PET-OMat-S (machine-learned potential) predicts that monoclinic Cd6TeSe5 [Cm] has a volume of 30.9 Å³ per atom.
r²SCAN gives orthorhombic dicalcium cuprate (Ca2CuO3) [Immm] (remark: without LO-TO splitting) a highest optical phonon frequency at Γ of 659 cm^-1. Measurements on Ca2CuO3 (Immm) find a highest zone-centre phonon of 670 cm⁻¹ (powder, FTIR transmission).
r²SCAN predicts that monoclinic SrGeP2O8 [C2/m] (uniaxial ε_[010] = +1%, ε_⊥ = 0) has an ε_s of 11.4.
rVV10 predicts that Cu2TiCl6 [R3] (remark: without LO-TO splitting) has a highest optical phonon frequency at Γ of 310 cm^-1.
GGA-PBEsol gives orthorhombic gallium (Ga) [Cmcm] (pressurized to 9 GPa) an average DOS within approximately ±0.2 eV of the Fermi level of 0.321 states/eV per atom and an average band velocity magnitude at E_F of 14.44 10⁵ m/s.
r²SCAN predicts that MnRh [Pm-3m] (+2.4% biaxial strain in the (110) plane, other dimensions held) has an avg. NN distance r_NN of 2.638 Å, a d_min(Mn–first shell) of 2.638 Å and a maximum first-shell bond length around manganese of 2.680 Å.
RS-DDH gives trigonal Na2LiRhH6 [P-3m1] a theoretical direct band gap of 5.699 eV.
PBEsol+U predicts that tetragonal Mg2ZnCdO4 [I-4] (remark: doubtful: it includes the strain energy of another functional's geometry) has an enthalpy of mixing ΔH_mix from the I-42d end members MgCdO2 and MgZnO2 of 9.199 meV/atom.